triclinic CoGa2Se3 [P-1] was studied in r2SCAN+rVV10, where its atomic volume equals 23 A^3/atom. Within DFT (r2SCAN), trigonal WNF [P3] (treated as non-magnetic) is found to have an atomic volume of 12 A^3/atom. triclinic Mg2MnSc2V3O2(PO4)4(OH)F [P1] was studied in r2SCAN+U, where its atomic volume equals 13 A^3/atom. Within DFT (r2SCAN), orthorhombic Cr2Ge [Pnma] is found to have an atomic volume of 15 A^3/atom. rhombohedral Ba3SrY2Sb2O12 [R3] was studied in hybrid DFT (HSE06), where its atomic volume equals 15 A^3/atom. Within r2SCAN+rVV10, hexagonal CuGaP [P63/mmc] is found to have an atomic volume of 15 A^3/atom. Pt3P7 [Pc] was studied in r2SCAN+rVV10, where its atomic volume equals 16 A^3/atom. Within r2SCAN+rVV10, monoclinic Ta3SiBi2 [C2] is found to have an atomic volume of 23 A^3/atom. Within r2SCAN+rVV10, orthorhombic Ag5BiSeS3 [Cmc21] is found to have an atomic volume of 21 A^3/atom. Ni6GeSb [Fm-3m] was studied in DFT (r2SCAN), where its atomic volume equals 12 A^3/atom. Within DFT (r2SCAN), orthorhombic MnScN2 [Pmmn] is found to have an atomic volume of 10 A^3/atom. Within r2SCAN+rVV10, rhombohedral Al4C3 [R-3m] is found to have an atomic volume of 11 A^3/atom. When it is measured, the volume is 11.42 Å³/atom (diffraction). hexagonal Ta5SiC4 [P63/mmc] was studied in DFT (PBEsol), where its atomic volume equals 12 A^3/atom. Within DFT (r2SCAN), tetragonal Pt3Ge5 [P4/mmm] is found to have an atomic volume of 18 A^3/atom. Within DFT (r2SCAN), trigonal Rh2Sn6Ge [P-3m1] is found to have an atomic volume of 24 A^3/atom. monoclinic InC [Pc] was studied in r2SCAN+rVV10, where its atomic volume equals 17 A^3/atom.